Simulation summary

Li2GaAlO4 (C2/m) (+3% biaxial strain in the (010) plane, other dimensions held) was studied in DFT (PBE), where its directionally averaged hole effective mass (harmonic mean) equals 1.162 m₀.
Within DFT (r2SCAN), ZnSe (P63/mmc) is found to have a volume per atom of 19.0 Å3/atom. In experiments on ZnSe (F-43m), the volume is 22.55 Å³/atom (diffraction).
SiO2 (I41/amd) (+1.5% isotropic strain within the (100) plane) was studied in BKS (force field), where its strain-induced change in total energy equals 7.242 meV per atom and its average of the two in-plane principal stresses (tension taken as positive) equals 9.134 GPa.
Within HSEsol, a two-dimensional structure of WTe2 (in-plane ε_xx = ε_yy = -0.5%) (remark: doubtful: the step to a band edge, which was taken from another method's bands, may not hold here) is found to have a valence band maximum below the vacuum level of 5.09 eV.
Within DFT (PBE), a two-dimensional structure of Al3Se2S (remark: doubtful) is found to have an electron band mass of 0.52 m₀.
Within PET-OMat-S (machine-learned potential), CoPtNi (I4mm) is found to have a Voigt–Reuss–Hill shear modulus of 97.08 GPa, a Young's modulus (Voigt–Reuss–Hill average) of 249.1 GPa, a C11 of 359.8 GPa, a C12 of 88.90 GPa, a C13 of 145.3 GPa and a C33 of 249.9 GPa.
Fe6CoNi (P4/mmm) was studied in EAM (force field), where its volume per atom equals 11.6 Å3/atom.
Within DFT (PBE), HfNbO4 (P21/c) is found to have a volume per atom of 12.5 Å3/atom.
ordered ZnS0.5Te0.5 (R3m) was studied in DFT (PBEsol), where its volume per atom equals 23.5 Å3/atom.
Within PET-OMAD-S (machine-learned potential), InGa2N2Sb (P3m1) (remark: without LO-TO splitting) is found to have a highest phonon wavenumber at q = 0 (without LO–TO splitting) of 604 cm^-1.
Within DFT (r2SCAN), CoNi (P4/mmm) (+1.5% isotropic strain within the (001) plane) is found to have a magnetization M of 1.26 μB/atom. In experiments on unstrained Co0.5Ni0.5 (alloy, fcc, Fm-3m), the saturation moment per atom is 1.173 μB (298 K).
Within DFT (PBEsol), ZrNbO4 (P-4m2) is found to have a volume per atom of 10.7 Å3/atom.
Within DFT (r2SCAN), LiVF4 (I41md) is found to have a maximum local spin moment of 1.855 μB.
Sn3SeTe2 (P-3m1) (-0.75% isotropic strain within the (0001) plane) was studied in WC, where its volume per atom equals 29.1 Å3/atom.
Within PBE+U, EuZnW2O8 (P2/c) is found to have a lattice constant a of 5.049 angstrom, a lattice parameter b of 6.590 angstrom, a unit-cell parameter c of 11.18 angstrom and a conventional unit-cell parameter β of 113.5 deg.
A two-dimensional structure of TiGePTe2 (in-plane ε_xx = ε_yy = +2%) was studied in PBEsol+SOC, where its N(E) within ~0.2 eV of E_F equals 0.440 states/eV per atom.
Within LDA+U, LiTaN2 (R-3m) is found to have a directionally averaged hole effective mass (harmonic mean) of 0.344 m₀.
ordered Mg0.5Cd0.5SnO3 (R3) was studied in DFT (PBE), where its calculated lowest direct bandgap equals 1.699 eV.
Within DFT (PBE), B2 CoAl (Pm-3m) (P = 1.5 GPa) is found to have a volume per atom of 11.5 Å3/atom.
PbH4 (Cmcm) was studied in DFT (LDA), where its N(E) within ~0.2 eV of E_F equals 0.150 states/eV per atom.
CrHf4NbN6 (P-3m1) (+1.2% [0001] uniaxial strain) was studied in DFT (PBEsol), where its N(E) within ~0.4 eV of E_F equals 0.316 states/eV per atom, its spin polarisation in the vicinity of the Fermi level equals -7.40 %, its maximum local spin moment equals 1.905 μB and its tension-positive uniaxial stress equals 3.365 GPa.
Within rev-vdW-DF2, InNbS2Se2 (Pm) (+1.5% [001] uniaxial strain) (remark: doubtful) is found to have a N(E) within ~0.2 eV of E_F of 0.184 states/eV per atom.
Within DFT (PBE), MgCr4Se8 (R3m) (with the lattice vectors of MgCr4S8) is found to have an average nearest-neighbor distance of 2.434 angstrom and a first-shell ⟨d⟩ at the Se site of 2.471 angstrom.
Within DFT (PBEsol), Mn3Fe5 (Cmm2) (P = 12 GPa) is found to have a N(E) within ~0.2 eV of E_F of 1.308 states/eV per atom, a spin polarisation in the vicinity of the Fermi level of 38.75 % and a maximum local spin moment of 2.048 μB.